When Bi2BrO4Tm (P4/mmm) is measured, the volume is 16.95 Å³/atom (diffraction). DFT (r2SCAN) predicts that Bi2BrO4Tm (P4/mmm, #123) has a mean atomic volume of 17.1 Å³ per atom.